Computed values

## NaLiTa2O6 (space group R3), W atom occupying a Ta lattice site (site 2 of 2), 1 of 8 replaced
hybrid DFT (HSE06) results
remark: doubtful
total magnetization of the cell: 0.500 μ_B
largest local spin magnetic moment μ_spin: 0.257 μ_B

## zinc blende scandium(III) nitride (space group F-43m), Pb atom occupying a Sc lattice site, 1 of 16 replaced
HSE03 results
calculated largest energy gap near the Fermi level: 1.958 eV
calculated ε(lowest unoccupied) − ε(highest occupied): 0.685 eV
total magnetization of the cell: 1 μ_B
largest local spin magnetic moment μ_spin: 0.162 μ_B
expt.: undoped ScN (Fm-3m): band gap = 0.9 eV

## TiW (space group Cmmm)
DFT (PBEsol) results
E_f: 0.0 eV atom⁻¹

## GaAlP2 (space group P-4m2), Si atom occupying a Ga lattice site, 1 of 8 replaced
DFT (r2SCAN) results
lattice parameter a: 3.836 Å
cell length c: 5.483 Å
avg. dopant–NN distance (4 neighbors): 2.283 Å
volumetric strain based on volume per atom: -0.934 %

## NaRuO2 (space group R-3m)
DFT (r2SCAN) results
largest local spin magnetic moment μ_spin: 0.871 μ_B

## NiTe (nickel monotelluride) (space group R-3m), ultrathin sheet, 1-layer-thick film
DFT (r2SCAN) results
average DOS within approximately ±0.2 eV of the Fermi level: 0.765 states/eV per atom

## Sn2SSe(11-20) surface (space group R-3m), t_film = 4.2 Å
hybrid DFT (HSE06) results
electron affinity: 3.4 eV

## TiNbO4 (space group I-4m2)
DFT (PBEsol) results
largest local spin magnetic moment μ_spin: 0.392 μ_B

## WSiC2 (space group P3m1)
PET-OMat-S (machine-learned potential) results
E_f: 0.2 eV atom⁻¹

## SrCa3F8 (space group Pm-3m)
HSE06@PBE results
calculated largest energy gap near the Fermi level: 9.264 eV
calculated ε(lowest unoccupied) − ε(highest occupied): 9.264 eV

## TlBiTe2 (thallium bismuth ditelluride) (space group R-3m), (10-10) surface plane, t_film = 7.9 Å
RPBE results
remark: doubtful: it includes the strain energy of another functional's geometry
surface energy σ: 0.2 J m-2

## ScMnNi2P2(010) surface (space group Pmc2_1), t_film = 20.6 Å
DFT (PBEsol) results
average nearest-neighbour interatomic distance: 2.320 Å
geometric slab thickness excluding atomic radii: 19.48 Å
shortest interatomic distance: 2.180 Å

## HfW(110) surface (space group Pm-3m), t_film = 9.3 Å
DFT (r2SCAN) results
remark: doubtful: it includes the strain energy of another functional's geometry
surface energy σ: 2.3 J m-2

## HfMoAs4 (space group Cm), (010) surface, 10.1 Å film
DFT (PBEsol) results
work function Φ: 4.5 eV

## wurtzite AlN (space group P63mc), neutral N vacancy, 36-atom cell
DFT (PBEsol) results
mean radial displacement of the defect's first coordination shell (positive outward): -0.028 Å
displacement d_max of the most displaced host atom: 0.033 Å

## Ca4SiGe (space group P4/mmm), (101) surface, 4.1 Å film
DFT (PBEsol) results
surface energy σ: 0.5 J m-2

## ZrO2 (space group Ccce), F substituting for O, under +1.5% of biaxial strain in the (110) plane, 25% F
DFT (PBE) results
remark: doubtful: the moment doesn't fit the electron count, so bands are partly filled on this k-mesh
total magnetization of the cell: 0.578 μ_B
largest local spin magnetic moment μ_spin: 0.156 μ_B

## Au2P3 (space group C2/m)
DFT (LDA) results
calculated energy band gap: 0.0 eV

## sodalite-type zinc monoxide
DFT (PBE) results
remark: doubtful
calculated energy band gap: 1.1 eV
expt.: ZnO (hexagonal, P63mc): band gap = 3.35 eV

## Fe3CoPdNi (space group Amm2), (010) surface, 3.6 Å film
DFT (r2SCAN) results
total magnetic moment per atom: 2.0 Bohr magnetons per atom

## SnHfNb2S8 (space group P3m1), neutral vacant S site (site 8 of 8), 48-atom simulation cell
PBE+D3(BJ) results
average DOS within approximately ±0.4 eV of the Fermi level: 0.345 states/eV per atom

## orthorhombic ZnGeN2 (space group Pna21), (010) surface, 13.0 Å film
HSE06@PBE results
calculated E_g (direct): 2.825 eV
expt.: bulk ZnGeN2 (Pna21): band gap = 3.42 eV (powder)

## AlIn3P2AsSb (space group Pm)
PET-OMat-S+D3(BJ) (machine-learned potential) results
Voigt–Reuss–Hill shear modulus: 25.80 GPa
Hill Young's modulus E_H: 67.22 GPa
maximum zone-centre phonon frequency ω_max of the modelled cell: 374.0 cm^-1
E_mix (ref. In4P2AsSb and Al4P2AsSb, both Pm): 17.44 meV/atom
polycrystalline Poisson's ratio ν (Hill average): 0.303
H_V (empirical estimate): 3.896 GPa

## BaSb2O6 (barium metaantimonate) (space group P-31m)
DFT (PBEsol) results
E_f: -2.0 eV atom⁻¹